At the r2SCAN level, BaRuGe3 (I4mm) shows a bulk modulus of 80 GPa.

According to r2SCAN, Na7BiMg2HgTeO12 (P2) has a V/N of 12 Å^3/atom.

According to r2SCAN+rVV10, Pr2O2S (P-3m1) has a V/N of 19 Å^3/atom.

According to r2SCAN, a (001)-oriented surface of Cr2SiO5 (I4_1/amd) (remark: may be polar) has a surface energy per unit area of 3.0 J m-2.

According to HSE06, Ga2AsTe (P-3m1) has a calculated energy gap of 0.9 eV.

At the r2SCAN level, Na2B4O7 (I41cd) shows a static dielectric constant ε0 of 5.

At the full matrix elements in PBEsol, on HSE06's bands level, Th3P4 (I-43d) (carriers: holes) shows a mobility of holes computed using the full matrix elements of 120 cm² V⁻¹ s⁻¹.

At the r2SCAN+D4 level, PtGa2V2Te7 (R3m) shows a V/N of 28 Å^3/atom.

At the anisotropic Eliashberg theory in r2SCAN level, ZrNb2C3 (Immm) shows a r2SCAN superconducting critical temperature from the anisotropic Eliashberg equations with any spin–orbit coupling (SOC) correction applied of 9.6 K.

According to HSE06, KLuMg6S8 (P-3m1) has a calculated energy gap of 3.7 eV.

According to r2SCAN, a (001)-oriented surface of ordered Sn0.5Ge0.5Te (P2/m) has a surface energy per unit area of 0.0 J m-2.

According to PBEsol, NaBaMgGaSe4 (I-4) has a maximum longitudinal piezoelectric stress coefficient of 0.42 C m⁻², a maximum piezoelectric voltage constant g33 of 171.6 mV m/N, a hydrostatic charge constant (dh) of 0.0 pC/N, a highest piezoelectric coupling k² for thickness-longitudinal vibration of 3.3 %, a largest squared coupling factor of the thickness-shear mode of 15.7 % and a largest thin-film transverse piezoelectric coefficient e31,f of 1.10 C m⁻².

According to HSE06+D3, Mg3SnGe2S6 (P-3m1) has a calculated smallest valence-to-conduction band separation at the same k-point of 0.74 eV, a mass density of 3.94 g/cm³ and a decomposition energy ΔEd (compound minus competing phases) of 107 meV/atom.

According to r2SCAN, Y2BiThO4 (P4/mmm) has a polarised reflectance contrast ΔR at 633 nm of 28 points and a color coordinate difference a* − b* of 43.

According to a calculation of effective masses (r2SCAN on HSE06's structure, without spin-orbit coupling), Hf2ON2 (P1) has an electron density-of-states effective mass of 0.67 m0, a hole DOS mass of 2.97 m0, a ⟨mh*⟩ of 1.93 m0, a minimum energy separation to the next conduction band for states near the CBM of 0.65 eV, an electron effective mass in the lightest direction of 0.62 m0 and a m*e along the heaviest axis of 0.79 m0.

According to r2SCAN, MnCoP8 (P-1) has a modulus of rigidity of 109 GPa and an elastic modulus of 248 GPa.

At the r2SCAN level, a (100)-oriented surface of Sr6La2Al4O15 (C2) (remark: perhaps lowered by a distortion) shows a surface energy per unit area of 1.0 J m-2.

According to r2SCAN, Sc3Fe (Cmcm) has a modulus of rigidity of 35 GPa and an elastic modulus of 89 GPa.

Measurements on GaSe (phase not stated) find a size of the birefringence of 0.376 (at 10600 nm) and a refractive index of 3 (at 514 nm, coarsely rounded value). According to r2SCAN with independent particles and HSE06's gap, at long wavelengths, GaSe (P-3m1) has a Δn(ω→0) in the IPA of 0.025 and an index of refraction n(λ → ∞) at the independent-particle level of 2.73.

According to r2SCAN+rVV10, Rb11Ag3O5 (C2/m) has a net spin moment of 0.0 μB per atom.

In experiments on MoIr (Pmma), the volume is 14.64 Å³/atom (diffraction). At the r2SCAN level, MoIr (P-6m2) shows a V/N of 15 Å^3/atom.

According to r2SCAN, without spin-orbit coupling, at 300 K, MgSeO4 (Imma) has an electron density-of-states effective mass of 0.48 m0 and a hole DOS mass of 11.31 m0.

According to r2SCAN+rVV10, CdAs2 (P4_12_12) has a bulk modulus of 53 GPa.

At the r2SCAN level, BeSi2C2 (P3m1) shows a mass density of 2.84 g/cm³ and a cohesive energy (E_coh) of 5.59 eV per atom.